DFT results

r²SCAN run on TiSiO4 (P21) finished: theoretical bandgap energy = 4.57 eV
GGA-PBEsol run on GeHf2N4 (Pm) (remark: doubtful) finished: reciprocal of the direction-averaged inverse hole effective mass = 2.173 mₑ
GGA-PBEsol run on orthorhombic Na2GeO3 (Cmc21, no. 36), +0.75% (001) biaxial strain finished: V/N = 14.1 Å3/atom [observed: unstrained Na2GeO3 (Cmc21): volume 13.78 Å³/atom (diffraction)]
GGA-PBEsol run on RbInS2 (I-42d) finished: D_calc = 3.702 g/cc, average nearest-neighbour interatomic distance = 2.664 angstrom, lattice parameter a = 7.362 angstrom, unit-cell parameter c = 8.752 angstrom, mean bond length between the Rb site and its 4 nearest neighbours = 3.259 angstrom
HSE06@PBE run on orthorhombic Ta2O5 (Cmmm, no. 65), ε_[010] = +2.4%, uniaxial finished: theoretical lowest direct bandgap = 4.661 eV [observed: unstrained Ta2O5 (Amm2): band gap 4.0 eV (powder, diffuse reflectance)]
r²SCAN run on NaFeW2O8 (P2/c) finished: largest on-site spin moment = 4.140 μ_B [observed: ordered moment 4.5 μB (single crystal, for Fe, 1.6 K, single-crystal neutron diffraction)]
SevenNet-0 (machine-learned potential) run on BiSbTe3, freestanding sheet, under an in-plane biaxial strain of +4.5% finished: total energy per atom referenced to zero strain = 16.50 meV atom⁻¹, mean normal membrane stress (tension positive) = 1.770 N/m
GGA-PBEsol run on NiCu3 (Pm-3m), on the lattice of PtCu3 finished: average nearest-neighbour interatomic distance = 2.590 angstrom, mean bond length between the Ni site and its 12 nearest neighbours = 2.590 angstrom